crystal & symmetry & system & functional & volume per atom [A^3/atom] & measured \\
\hline
AlBP$_2$ & No. 115 & - & GGA-PBEsol & 15.7 & - \\
ordered Sn$_{0.25}$Si$_{0.25}$Ge$_{0.5}$ & No. 8 & Cm ordering, 44% unlike pairs & GFN1-xTB (tight binding) & 25.4 & - \\
lithium silver chromium oxide (LiAg$_2$CrO$_3$) & No. 136 & - & PBE+U & 13.8 & - \\
zinc-blende mercury(II) selenide & No. 216 & - & MACE-MPA-0+D3(BJ) (machine-learned potential) & 29.7 & volume 28.07 Å³/atom (diffraction) \\
terbium iron carbide (Tb$_2$Fe$_{17}$C) & No. 12 & - & GGA-PBE & 13.1 & - \\
tin platinum sulfide (Sn$_3$PtS$_8$) & No. 166 & (0001) biaxial strain, ε = -0.8% & GGA-PBE & 23.4 & - \\
ordered Ga$_{0.75}$Al$_{0.25}$N & No. 6 & (001) biaxial strain, ε = -2.25% & GFN1-xTB (tight binding) & 12.4 & - \\
ordered Hf$_{0.5}$Zr$_{0.5}$TaSi$_2$ & No. 6 & - & PET-OMat-S (machine-learned potential) & 16.3 & - \\
copper manganese tin selenide (Cu$_2$MnSnSe$_4$) & No. 42 & - & GGA-PBE & 24.2 & - \\
cubic SrRuO3 & Pm-3m & at 5 GPa & MACE-MPA-0 (machine-learned potential) & 12.3 & SrRuO3 (Pnma) at ambient pressure: volume 12.08 Å³/atom (diffraction) \\
stishovite (silicon(IV) oxide) & - & - & MACE-MPA-0 (machine-learned potential) & 8.1 & volume 7.75 Å³/atom (diffraction) \\
cubic cadmium monosulfide & No. 216 & (110) biaxial strain, ε = -1.5% & PET-OMAD-S (machine-learned potential) & 24.4 & unstrained CdS (F-43m): volume 24.81 Å³/atom (diffraction) \\